mTASK predicts that the (0001) face of Mg₂PtSn (space group P6₃/mmc) (film 12.6 angstroms in thickness) (remark: doubtful) has a work function of 1.48 eV.
HISS gives the (001) surface of YRh4Ge2 (space group P42/mnm) (5.8 Å film) a work function of 4.52 eV.
r2SCAN+D3(BJ) predicts that a sheet of TaSe2 (space group Cmce) (1 layer) has a work function of 5.54 eV. In experiments on TaSe2 (P63/mmc), the work function is 5.5 eV (film, 4 layers, in-situ ultraviolet photoemission).
r²SCAN predicts that a (001) film of CeTeCl (about 8 Å thick, with Se for the outermost Te) has a work function of 5.26 eV.